Computed values

Compound	Symmetry	Case	experiment	Method	Remark	Result
ZnMnTe<sub>2</sub>	R3m	-	-	r2SCAN+rVV10	-	ρ<sub>calc</sub> 5.29 g/cm3; energy above the lowest-energy combination of other phases 26 meV per atom; E<sub>coh</sub> per atom 3.06 eV/atom
BaPbOTe(001) slab	Pnma	-	-	r²SCAN	on (001), next to Ba, O and Pb	r2SCAN dissociative adsorption energy of H<sub>2</sub> (adjacent fragments) 0.45 eV
Ba3In2O6	I4/mmm	-	band gap 2.8 eV (tetragonal, powder)	DD-RSH-CAM	-	calculated DD-RSH-CAM band gap 3.15 eV
MgInGaO<sub>4</sub>(110) slab	P4<sub>1</sub>22	-	-	r²SCAN	-	ionization potential (IP) 6.3 eV
KSnSb	P6<sub>3</sub>mc	-	volume 35.89 Å³/atom (diffraction)	r2SCAN+rVV10	-	V/N 36 Å³ per atom
A-site-ordered perovskite LaCu<sub>3</sub>Cr<sub>4</sub>O<sub>12</sub>	-	-	-	r2SCANh	-	formation energy per atom -2.0 eV/atom
orthorhombic BaPbO<sub>3</sub>	-	-	-	r2SCAN+rVV10, for its lowest face	-	specific surface energy 1.11 J m-2; ionization potential of the surface 6.27 eV
half-Heusler TiFeSb(210) slab	-	-	-	r²SCAN	-	surface formation energy 1.6 J m-2
HfW<sub>2</sub>O<sub>8</sub>(100) slab	P2/c	-	-	r²SCAN	-	surface formation energy 0.4 J m-2
Li2CN2	I4/mmm	-	-	r2SCAN+rVV10	-	bulk modulus B<sub>0</sub> 54 GPa
Cs<sub>2</sub>CeO<sub>3</sub>	Cmc2<sub>1</sub>	-	-	r²SCAN	-	bulk modulus B<sub>0</sub> 37 GPa
La<sub>4</sub>Pb<sub>3</sub>	I-43d	-	-	r²SCAN	-	ρ<sub>calc</sub> 7.98 g/cm3; energy above the lowest-energy combination of other phases -33 meV per atom; E<sub>coh</sub> per atom 4.30 eV/atom; total density of states (TDOS) at E<sub>F</sub> 0.05 per eV per atom
Sc<sub>3</sub>S<sub>4</sub>	I4/mmm	-	-	r2SCAN+rVV10	-	elastic shear modulus 62 GPa; elastic modulus (E) 152 GPa
Hf<sub>6</sub>Nb<sub>30</sub>C<sub>37</sub>	P-31m	spin-restricted	-	r²SCAN	-	V/N 11 Å³ per atom
Sr23BeHf4O32	Cmmm	(001) surface	-	r²SCAN	perhaps lowered by a distortion	surface formation energy 0.6 J m-2
orthorhombic In<sub>2</sub>W<sub>3</sub>O<sub>12</sub>	-	-	-	r²SCAN	-	formation energy per atom -2.2 eV/atom
LN-type ZnSnO<sub>3</sub>	-	vacancy: Zn	-	r2SCAN, with the LDA for the positron, unrelaxed	-	positron lifetime at the Zn vacancy 202 ps
UBr3F	C2/m	-	-	r2SCAN+D4	-	V/N 30 Å³ per atom
MnNi<sub>12</sub>Sb<sub>3</sub>	P4/mmm	-	-	r²SCAN	-	ρ<sub>calc</sub> 9.53 g/cm3; energy above the lowest-energy combination of other phases 28 meV per atom; E<sub>coh</sub> per atom 4.29 eV/atom; total density of states (TDOS) at E<sub>F</sub> 0.60 per eV per atom
Ti<sub>4</sub>GaC<sub>2</sub>	P6<sub>3</sub>/mmc	-	-	r²SCAN	-	formation energy per atom -0.8 eV/atom
Hf<sub>2</sub>TiN	Immm	-	-	r²SCAN	-	total magnetic moment per atom 0.0 μB per atom
TlHf<sub>3</sub>N<sub>2</sub>	P6<sub>3</sub>/mmc	-	-	r²SCAN	-	V/N 15 Å³ per atom
BaAu<sub>3</sub>Si(112) slab	I4mm	-	-	RPBE	on the Si side of (112), O next to Ba, H to Si	DFT-RPBE energy of side-by-side H<sub>2</sub>O dissociation products -0.44 eV
PtIn(11-2) slab	C2/m	-	-	r²SCAN	-	WF 4.3 eV
SrPt<sub>4</sub>P<sub>6</sub>(001) slab	C2/c	-	-	r²SCAN	may be polar	surface formation energy 1.4 J m-2
rock salt CaO(100) slab	-	-	-	r²SCAN	-	ΔE<sub>ads</sub>(NH<sub>3</sub>) at a metal/metalloid cation site -0.48 eV
In<sub>3</sub>S<sub>4</sub>	R-3m	-	-	r2SCAN+rVV10	-	total magnetic moment per atom 0.0 μB per atom
Mg<sub>5</sub>CdS<sub>6</sub>(131) slab	C2/m	-	-	r2SCAN+rVV10	-	surface formation energy 0.6 J m-2
Sr<sub>12</sub>HgCo<sub>5</sub>Si<sub>12</sub>O<sub>42</sub>	P1	pH: 7	-	a Pourbaix diagram (r2SCAN+U, with tabulated energies of ions and oxides)	-	ΔG<sub>pbx</sub> (pH 7, 1.23 V) 0.17 eV/atom; fraction of atoms, not counting oxygen and hydrogen, that pass into solution or the gas phase at pH 7 and a potential of 1.23 V 83 %; V(O-containing solid products)/V(parent) at pH 7, E = 1.23 V 0.1
ZrTi<sub>3</sub>(10-10) slab	P6<sub>3</sub>/mmc	-	-	PBEsol	-	WF 3.8 eV
HfSi<sub>2</sub>O<sub>6</sub>	C2/c	-	-	r²SCAN	-	ρ<sub>calc</sub> 4.66 g/cm3; energy above the lowest-energy combination of other phases 78 meV per atom; E<sub>coh</sub> per atom 6.87 eV/atom
Hf<sub>3</sub>Te<sub>2</sub>	I4/mmm	-	-	optB86b-vdW	-	ρ<sub>calc</sub> 10.73 g/cm3; energy above the lowest-energy combination of other phases -14 meV per atom; total density of states (TDOS) at E<sub>F</sub> 0.47 per eV per atom